DFT results

Formula & Symmetry & Case & Functional & Remark & Result & measured \\
\hline
CaSb$_2$O$_4$ & I4/mmm, no. 139 & - & r²SCAN & - & volume 15.1 Å³/atom & - \\
HfCu2Zn & P4/mmm & - & BEEF-vdW & - & density of states within about 0.2 eV of the Fermi level 0.719 states/eV per atom; mean Fermi velocity 4.477 10⁵ m/s & - \\
Sr2RhCdN & P4/mmm & -1% uniaxial strain along [001] & PBEsol & - & density of states within about 0.2 eV of the Fermi level 0.395 states/eV per atom; energy relative to the unstrained cell 1.858 meV/atom; uniaxial stress, positive in tension -2.480 GPa & - \\
Ir$_2$TeSeF$_2$ & P3m1, no. 156 & P3m1 order with 25% unlike pairs & r2SCAN+rVV10 & - & volume 17.5 Å³/atom & - \\
ordered Mg$_{0.5}$Zn$_{0.5}$S & Pmc2$_1$, no. 26 & -1.2% uniaxial strain along [010] & HSE06 & - & mean electron mass 0.24 m_e & - \\
R-Nb2O5 & C2/m & - & HSE06 & - & calculated band gap 3.80 eV & Nb2O5 (phase not stated): band gap 3.4 eV (n-type) \\
C$_{18}$H$_{19}$F$_2$FeN$_6$O$_3$S$_2$ & Cc, no. 9 & - & r2SCAN+rVV10 & doubtful: the run may have ended in a false, metastable or unconverged electronic or spin state & net moment 0.10 μB/atom & - \\
SrWF$_6$ & Fm$\bar{3}$m, no. 225 & - & r²SCAN & - & Poisson's ratio (Hill average) 0.352 & - \\
Mo$_2$W$_5$ & R$\bar{3}$m, no. 166 & - & optB88-vdW & - & density of states within about 0.2 eV of the Fermi level 0.530 states/eV per atom & - \\
Fe$_6$In$_2$SnPb$_3$ & Imm2, no. 44 & - & HSE06 & not the ground state & net moment 1.38 μB/atom & - \\
Rh$_5$Co & P$\bar{3}$m1, no. 164 & +0.5% biaxial strain in the (0001) plane & PBEsol+DMFT & - & largest lasting moment of a d shell in the paramagnet 1.000 μB; largest instantaneous moment of a d shell 1.762 μB; mass enhancement of the quasiparticles 1.655 & - \\
RaMoF$_6$ & R$\bar{3}$m, no. 166 & -1% biaxial strain in the (11-20) plane & r2SCANh & - & largest spin moment on one atom 1.719 μB & - \\
TiSi & P4/mmm, no. 123 & - & HSE06 & doubtful & mean Fermi velocity 6.105 10⁵ m/s & - \\
Co$_2$Cu$_3$ & R$\bar{3}$m, no. 166 & - & r²SCAN & - & transverse speed of sound in a polycrystal 2.792 km/s; elastic Debye temperature 417.0 K & - \\
V$_2$MnIr$_9$ & P4/mmm, no. 123 & - & PBEsol & not the ground state; without LO-TO splitting & top optical phonon 261 cm-1 & - \\
SrZnO2 & R-3m & -2% biaxial strain in the (10-10) plane & PBEsol & - & volume 18.2 Å³/atom & unstrained SrZnO2 (Pnma): volume 13.90 Å³/atom (diffraction) \\
Hf$_2$WCo$_3$AlGe$_2$ & Pm, no. 6 & on the lattice of Ti2WCo3AlGe2 & HSE03 & - & density of states within about 0.2 eV of the Fermi level 0.274 states/eV per atom & - \\
87R-SiC & - & -1.5% uniaxial strain along [1-100] & PBEsol & - & energy relative to the unstrained cell 3.408 meV/atom; uniaxial stress, positive in tension -7.055 GPa & - \\
ordered CdMnS$_{0.5}$Se$_{1.5}$ & P1, no. 1 & +2.4% uniaxial strain along [001] & AK13 & - & largest spin moment on one atom 4.502 μB & - \\
Rb$_3$SbF$_6$ & R3, no. 146 & -1% biaxial strain in the (0001) plane & HSE06+BSE & - & binding energy of the lowest direct exciton 1.868 eV; energy of the lowest bright exciton 3.794 eV; refractive index at 589 nm with excitons 1.653 & - \\
ZrNb$_2$WSe$_8$ & Pmm2, no. 25 & on the lattice of VNb2WSe8 & BEEF-vdW & - & density of states within about 0.4 eV of the Fermi level 0.573 states/eV per atom & - \\
KO & Cmce, no. 64 & +1.5% uniaxial strain along [100] & B1WC & - & calculated smallest direct gap 3.914 eV & - \\
Zr2NiPt & Pmc21 & - & r²SCAN & - & density of states within about 0.2 eV of the Fermi level 0.727 states/eV per atom & - \\
PbMgSSe & R$\bar{3}$m, no. 166 & - & r²SCAN & - & volume 23.4 Å³/atom & - \\